{"compound": "Ge3Hf3N8", "space_group": "P-6", "method": "SevenNet-0 (machine-learned potential)", "lowest zone-centre optic mode frequency (negative when imaginary) [1/cm]": 65.69}
{"compound": "orthorhombic CsHClF", "space_group": "#46", "system": "(010) in-plane biaxial strain of -0.5%", "method": "HSE06@PBE", "theoretical bandgap energy [eV]": 6.65}
{"compound": "rhombohedral Zr3Si3N8", "space_group": "#166", "method": "PET-OMat-S+D3(BJ) (machine-learned potential)", "GH [GPa]": 63.67, "E_VRH [GPa]": 174.2, "elastic stiffness coefficient c11 [GPa]": 299.2, "elastic stiffness coefficient c12 [GPa]": 181.6, "elastic stiffness coefficient c13 [GPa]": 148.3, "elastic stiffness coefficient c33 [GPa]": 430.6}
{"compound": "cubic STO", "system": "+2% uniaxial strain parallel to [110]", "method": "LDA", "V/N [Å^3/atom]": 11.6, "measured": "unstrained SrTiO3 (Pm-3m): volume 11.91 Å³/atom (diffraction)"}
{"compound": "monoclinic PdNiGe2", "space_group": "#14", "system": "(001) in-plane biaxial strain of +3%", "method": "PBE", "density of electronic states g(E) within roughly 0.4 eV on either side of the Fermi level [states/eV per atom]": 0.364, "strain-induced change in total energy [meV atom⁻¹]": 11.78, "average in-plane stress (tensile positive) [GPa]": 3.885}
{"compound": "monoclinic W3Ag", "space_group": "#10", "system": "-1% uniaxial strain parallel to [010]", "method": "PBE", "longest Ag–neighbour distance in the first coordination sphere [Å]": 3.308, "⟨ε⊥⟩ [%]": 0.470}
{"compound": "NiAg11Sn3Sb", "space_group": "Pm", "system": "-3% biaxial strain in the (100) plane", "method": "PBEsol", "density of electronic states g(E) within roughly 0.4 eV on either side of the Fermi level [states/eV per atom]": 0.319, "strain-induced change in total energy [meV atom⁻¹]": 11.25, "average in-plane stress (tensile positive) [GPa]": -3.422}
{"compound": "trigonal magnesium germanium nitride", "space_group": "#156", "method": "PBE", "theoretical minimum vertical band gap [eV]": 0.270, "measured": "MgGeN2 (Pna21): band gap 4.28 eV (film, optical transmittance)"}